trigonal ordered Cd0.5Zn0.5O [P3m1], +1.5% equibiaxial strain in (0001)
functional: HSE06
theoretical band gap: 1.48 eV

tetragonal indium(II) sulfide [I4/mcm], uniaxial strain ∥ [001]: +1.5%
functional: SevenNet-0 (machine-learned potential)
volume: 26.3 Å³/atom
measured: unstrained InS (Pnnm): volume 23.29 Å³/atom (diffraction)

monoclinic ordered PdNiGe0.5Si1.5 [Pm]
functional: LDA
remark: doubtful: it includes the strain energy of another functional's geometry
formation energy: -0.53 eV/atom

hcp palladium, +2% biaxial strain in (10-10), no Poisson relaxation
functional: EAM (force field)
lowest optical phonon at the zone centre (negative if imaginary): 62.22 cm⁻¹

hexagonal strontium digallide [P6/mmm], uniaxial strain ∥ [1-100]: +0.8%
functional: PBE
density of states within about 0.2 eV of the Fermi level: 0.451 states/eV per atom
mean Fermi velocity: 5.416 10⁵ m/s

orthorhombic Ti2TaC3 [Immm]
functional: PET-MAD-S 1.6 (machine-learned potential)
volume: 10.5 Å³/atom

rhombohedral HfFe2CaO6 [R32]
functional: PBEsol
density: 6.965 g/cm³
mean distance to the nearest neighbour: 1.962 Å
lattice constant a: 5.327 Å
lattice constant c: 12.41 Å
mean distance from the Ca site to its 12 nearest neighbours: 2.660 Å

monoclinic Ge4InBi3Te10 [Pm]
functional: WC
remark: doubtful
theoretical smallest direct gap: 0.447 eV

Sn2Sb2Te5 [R3m], +1% biaxial strain in the (0001) plane
functional: rev-vdW-DF2
volume: 33.6 Å³/atom

Cd3ZnSe4 [P21]
functional: PBEsol
hole mass (harmonic mean over directions): 0.183 m_e

cubic InCu2Lu [Fm-3m], at the lattice parameters of LuAu2In
functional: RPBE
density of states within about 0.2 eV of the Fermi level: 0.422 states/eV per atom
mean Fermi velocity: 7.197 10⁵ m/s

trigonal ordered Mg0.25Zn0.75S0.5Se0.5 [P3m1]
functional: MACE-MPA-0 (machine-learned potential)
volume: 22.8 Å³/atom

triclinic NiRe3La5O16 [P-1]
functional: PBE+U
formation energy: -2.95 eV/atom

L12-ordered PtFe3, +2.4% biaxial strain in (001), no Poisson relaxation
functional: PBEsol
density of states within about 0.2 eV of the Fermi level: 1.124 states/eV per atom
mean Fermi velocity: 3.100 10⁵ m/s
spin polarisation near the Fermi level: -60.40 %
largest spin moment on one atom: 2.717 μB
energy relative to the unstrained cell: 15.96 meV/atom
mean in-plane stress, positive in tension: 8.334 GPa
measured: unstrained PtFe3 (Pm-3m): ordered moment 2.7 μB (for Fe)

β-cristobalite silicon(IV) oxide [I-42d], at 5 gigapascals
functional: PBE
theoretical band gap: 6.25 eV
measured: SiO2 (α-quartz, P3121) at ambient pressure: band gap 8.9 eV

Ti2Al3C4 [P63/mmc], -0.5% biaxial strain in the (11-20) plane
functional: PBE
volume: 10.8 Å³/atom